DFT results

TiTaMoRh in F-43m, Fe$_{Mo}$, 1 out of 8 / DFT-PBEsol (remark: doubtful) / net μ$_{spin}$ per cell 1.374 μ_B / maximum atom-resolved spin moment 1.306 μ_B
Fe6Pt5Ni in Immm, neutral Pt vacancy (site 3 of 3), 36-atom cell / DFT (r2SCAN) / electronic DOS in a window of about ±0.4 eV centered on the Fermi energy 0.622 states/eV per atom / spin polarisation in the vicinity of the Fermi level -50.54 % / net μ$_{spin}$ per cell 62.75 μ_B / maximum atom-resolved spin moment 3.172 μ_B
CoAgCu$_{3}$ in R3m, V$_{Cu}$[0] (next to 3 Ag and 9 Cu), 35 atoms per supercell / vdW-DF2 / electronic DOS in a window of about ±0.4 eV centered on the Fermi energy 0.604 states/eV per atom / spin polarisation in the vicinity of the Fermi level -47.47 % / net μ$_{spin}$ per cell 9.948 μ_B / maximum atom-resolved spin moment 1.502 μ_B
(100) Sc$_{2}$Cu$_{2}$In surface in P4/mbm, film 7.1 angstroms in thickness / DFT (r2SCAN) / mean nearest-neighbor separation 2.617 Å / height difference between the highest and lowest nuclei in the film 5.676 Å / separation of the closest pair of atoms 2.494 Å
TiTaIr2Co4 in Pmm2, neutral Ir-on-Ti antisite, 32-atom cell / DFT (r2SCAN) / electronic DOS in a window of about ±0.4 eV centered on the Fermi energy 0.886 states/eV per atom
La$_{2}$PdCuGe$_{2}$ in P-6m2 / DFT-PBEsol / electronic DOS in a window of about ±0.4 eV centered on the Fermi energy 0.669 states/eV per atom
In$_{4}$GaAsSb$_{4}$ in Imm2 / DFT (r2SCAN) / mean atomic volume 32.5 A^3/atom
Hf$_{4}$SSe$_{6}$Te in Cm, Te$_{Se}$[0] (site 4 of 6), 36-atom supercell, referenced to the pure elements / HSE06+D3(BJ) (remark: doubtful: it includes the strain energy of another functional's geometry) / formation energy E$_{f}$ 0.79 eV
Cu2GeSe3 in Cmc21 / MACE-MPA-0 (machine-learned potential) / formation enthalpy -0.24 eV/atom; vs expt.: Cu2GeSe3 (Cc): formation enthalpy = -173.9 kJ/mol (powder, 298 K, EMF with a solid Cu+ electrolyte)
V$_{3}$Co in Pm-3n / DFT (LDA) / electronic DOS in a window of about ±0.4 eV centered on the Fermi energy 1.054 states/eV per atom
Sc$_{3}$Te$_{2}$Se$_{2}$ in C2/m / v2-sregTM / electronic DOS in a window of about ±0.2 eV centered on the Fermi energy 0.349 states/eV per atom
pyrite-type PbO$_{2}$ in Pa-3, Hf$_{Pb}$, 1 out of 8 / r2SCAN0+SOC / computed max. energy gap near E$_{F}$ 1.931 eV / computed HOMO-LUMO energy gap ΔE$_{HL}$ 1.931 eV; vs expt.: undoped PbO2 (β, P42/mnm): optical gap = 1.7 eV
Fe$_{2}$Sc$_{4}$SiGe$_{3}$ in Cm / DFT-PBEsol / electronic DOS in a window of about ±0.4 eV centered on the Fermi energy 0.758 states/eV per atom / spin polarisation in the vicinity of the Fermi level -0.22 % / maximum atom-resolved spin moment 0.266 μ_B / excess enthalpy over a mechanical mixture of Immm FeSc$_{2}$Si$_{2}$ and Immm FeSc$_{2}$Ge$_{2}$ 2.854 meV atom⁻¹
(100) Ag$_{2}$CdSiTe$_{4}$ surface in I-42m, film 6.3 angstroms in thickness / DFT (r2SCAN) / ionisation energy 5.33 eV
Mg$_{2}$LaZn$_{2}$, (100) thin film, approximately 9 Å thick, indexed in the ordered unit cell, with Ce on the outermost La sites / DFT-PBEsol / E$_{vac}$ − E$_{F}$ 3.45 eV
Hf3N4 in R-3m, (11-20) surface, 6.8 Å film / DFT (r2SCAN) / γ$_{surf}$ 2.27 J/m2
Sc$_{2}$C in R-3m, V$_{Sc}$[0], supercell of 36 atoms, under scandium-rich conditions / SevenNet-l3i5 (machine-learned potential) / formation energy E$_{f}$ 2.90 eV
Sr$_{3}$Ni$_{3}$Ga$_{4}$ in R3m / DFT-PBEsol / elastic stiffness constant C$_{33}$ 93.65 GPa / elastic stiffness constant C$_{44}$ 34.33 GPa / ν$_{VRH}$ 0.297 / v$_{L}$ (polycrystal) 4.321 km s⁻¹ / speed of sound (shear waves, polycrystal) 2.322 km s⁻¹ / elastic Debye temperature θ$_{D}$ 280.5 K
(11-20) RbMgCrF$_{6}$ surface in P312, film 7.8 angstroms in thickness / PBEsol+U / EA 4.45 eV
ZrNb2C2 in Immm / DFT-PBEsol / elastic Debye temperature θ$_{D}$ 594.5 K
Zr$_{2}$TiSn in P4/mmm, Hf$_{Zr}$, 1 out of 16 / GAM (remark: doubtful: it includes the strain energy of another functional's geometry) / substitution energy 0.14 eV
(110) IrCo$_{2}$Ni$_{2}$Al$_{5}$ surface in P4mm, film 4.1 angstroms in thickness / r2SCAN+rVV10 / computed band gap E$_{g}$ 0.00 eV
(111) Pd$_{6}$BBi$_{2}$ surface in Fm-3m, film 19.3 angstroms in thickness / vdW-DF2 (remark: doubtful: it includes the strain energy of another functional's geometry) / γ$_{surf}$ 0.46 J/m2
Hf$_{3}$Rh$_{2}$NiGa$_{3}$ in P-62m / PET-OMat-S (machine-learned potential) / mean atomic volume 16.4 A^3/atom